First-principles data

When Ti₂ZnGa₃ in #65 is calculated with DFT-r2SCAN, the shear modulus is 79 GPa and the Young's modulus is 195 GPa.

When Sr₂OTe in #129 is calculated with DFT-r2SCAN, the shear modulus is 19 GPa and the Young's modulus is 51 GPa.

We ran DFT-r2SCAN on ScCu2As2 in P-3m1 and found that its shear modulus is 32 GPa and its Young's modulus is 88 GPa.

When VO₂(B) is calculated with r2SCAN+U, the shear modulus is 63 GPa and the Young's modulus is 169 GPa.

When NiAs-type IrSb is calculated with DFT-r2SCAN, the shear modulus is 67 GPa and the Young's modulus is 178 GPa.

When Ba₂ZnO₃ in #15 is calculated with DFT-r2SCAN, the shear modulus is 37 GPa and the Young's modulus is 96 GPa.

When CuAlGeTe₄ in #82 is calculated with r2SCAN+rVV10, the shear modulus is 24 GPa and the Young's modulus is 59 GPa.

We ran DFT-r2SCAN on MgBe₂P₂ in #164 and found that its shear modulus is 64 GPa and its Young's modulus is 157 GPa.

We ran DFT-r2SCAN on Ti₂NbTl in #123 and found that its shear modulus is 51 GPa and its Young's modulus is 133 GPa.

When NH₄FePO₄·H₂O in #7 is calculated with r2SCAN+U+rVV10, the shear modulus is 21 GPa and the Young's modulus is 56 GPa.

When Al₅Sb₃Te₃ in #25 is calculated with r2SCAN+rVV10, the shear modulus is 23 GPa and the Young's modulus is 59 GPa.

We ran DFT-r2SCAN on K₂PbF₄ in #14 and found that its shear modulus is 10 GPa and its Young's modulus is 27 GPa.

When CaRh in #221 is calculated with DFT-r2SCAN, the shear modulus is 32 GPa and the Young's modulus is 85 GPa.

When Ga₄NbO₈ in #12 is calculated with DFT-r2SCAN, the shear modulus is 74 GPa and the Young's modulus is 192 GPa.

We ran DFT-r2SCAN on Sc₆S₅ in #12 and found that its shear modulus is 52 GPa and its Young's modulus is 133 GPa.

We ran DFT-r2SCAN on Hf₄C₂O in #12 and found that its shear modulus is 121 GPa and its Young's modulus is 300 GPa.

We ran DFT-r2SCAN on Ga₃TiN₄ in #221 and found that its shear modulus is 124.9 GPa and its Young's modulus is 318 GPa.

We ran DFT-r2SCAN on ZnAl₄As₄Se in #31 and found that its shear modulus is 41 GPa and its Young's modulus is 105 GPa.

When ScB₃O₆ in #5 is calculated with DFT-r2SCAN, the shear modulus is 26 GPa and the Young's modulus is 70 GPa.

We ran DFT-r2SCAN on Y₂O₂Se in #164 and found that its shear modulus is 68 GPa and its Young's modulus is 170 GPa.

We ran DFT-r2SCAN on TaIrBe in #62 and found that its shear modulus is 112 GPa and its Young's modulus is 293 GPa.

When α-LiAlO2 in R-3m is calculated with DFT-r2SCAN, the shear modulus is 115 GPa and the Young's modulus is 278 GPa.

When anti-Ruddlesden-Popper Sr₄Sb₂O is calculated with DFT-r2SCAN, the shear modulus is 31 GPa and the Young's modulus is 75 GPa.

When rutile SnO2 in P42/mnm is calculated with DFT-r2SCAN, the shear modulus is 99 GPa and the Young's modulus is 255 GPa. Measurements on SnO2 (P42/mnm) find a shear modulus of 101.8 GPa (single crystal, average of measured elastic constants) and a Young's modulus of 263 GPa (298 K).